{"compound": "Heusler LiAg2In", "space_group": "Fm-3m, No. 225", "method": "PBEsol", "ω_log [meV]": 7.3, "London magnetic penetration depth of the defect-free crystal [nm]": 28, "coherence length ξ of the defect-free superconductor [nm]": 8974, "λ × mean-squared phonon energy [meV²]": 84}
{"compound": "cubic Lu-Sc-Pt-Au compound LuScPtAu", "space_group": "F-43m, No. 216", "method": "r2SCAN, for the best-conducting or the mean polarisation", "remark": "above a zero of ε1 at 2.61 eV that is too damped to count", "ħω_p of the lowest plasmon (most conductive polarisation or polarisation average) [eV]": 12.67}
{"compound": "tetragonal yttrium zirconium antimonide (YZrSb)", "space_group": "I4/mmm, No. 139", "method": "r2SCAN+rVV10", "heat of formation [eV per atom]": -0.95}
{"compound": "tetragonal silver zinc vanadium oxide (AgZnVO4)", "space_group": "I-4, No. 82", "method": "HSE06", "calculated minimum direct band gap [eV]": 3.86}
{"compound": "orthorhombic K3Ba3AsP2", "space_group": "Imm2, No. 44", "method": "HSE06", "calculated energy band gap [eV]": 1.72}
{"compound": "monoclinic CrOBr2", "space_group": "C2/m, No. 12", "method": "r2SCAN+rVV10", "remark": "the magnetic order is undecided", "largest site-resolved magnetic moment [μ_B]": 2.05, "saturation magnetization [T]": 0.00, "min(E_non-FM) − EFM [meV per magnetic atom]": -1}
{"compound": "orthorhombic lithium cadmium bromide (Li2CdBr4)", "space_group": "Pmn21, No. 31", "method": "r2SCAN+rVV10, harmonic", "frequency of the lowest-lying optic mode at the Brillouin-zone centre (r²SCAN, imaginary taken as negative) [cm^-1]": 32, "highest zone-centre mode frequency from r²SCAN, neglecting LO–TO splitting [cm^-1]": 350, "ω_min at cell-doubling q-points (r2SCAN, negative if imaginary) [cm^-1]": 22, "r²SCAN minimum phonon frequency (negative if imaginary, otherwise set to 0) [cm^-1]": 0, "maximum phonon frequency (r2SCAN) [cm^-1]": 374, "average phonon frequency (r2SCAN) [cm^-1]": 156}
{"compound": "MgMoO4", "space_group": "I41/amd", "method": "r2SCAN", "volumetric mass density [g/cm³]": 4.08, "atomization energy per atom [eV per atom]": 5.52}
{"compound": "cubic Li-Lu-Al compound LiLuAl2", "space_group": "Fm-3m, No. 225", "method": "r2SCAN", "volume [Å3/atom]": 19.1}
{"compound": "half-Heusler YNiBi", "method": "r2SCAN+rVV10", "volumetric mass density [g/cm³]": 8.95, "E_compound − E_competing phases [meV atom⁻¹]": -6, "atomization energy per atom [eV per atom]": 4.70}
{"compound": "tetragonal Rh-Zn compound Rh3Zn", "space_group": "I4/mmm, No. 139", "method": "r2SCAN, from the optical spectrum", "free-carrier plasma energy [eV]": 4.49}
{"compound": "rhombohedral NaMo6Se2S6", "space_group": "R-3, No. 148", "system": "spin polarization neglected", "method": "r2SCAN", "volume [Å3/atom]": 19.3}
{"compound": "trigonal cesium lithium bismuth bromide (Cs2LiBiBr6)", "space_group": "P-3m1, No. 164", "method": "r2SCAN+rVV10", "volumetric mass density [g/cm³]": 4.67, "E_compound − E_competing phases [meV atom⁻¹]": 3, "atomization energy per atom [eV per atom]": 3.02}
{"compound": "orthorhombic Y-Mg-Ni-Al compound YMgNiAl3", "space_group": "Cmcm, No. 63", "method": "r2SCAN", "volume [Å3/atom]": 18.0}
{"compound": "LiBaAuSbAs", "space_group": "P4/nmm", "method": "PBEsol", "electrical resistivity of a square nanowire 8 nm wide at 300 K [uOhm cm]": 45.6}
{"compound": "RbBe2F5", "space_group": "R32", "method": "r2SCAN", "volume [Å3/atom]": 14.9, "measured": "RbBe2F5 (P1): volume 14.31 Å³/atom (diffraction)"}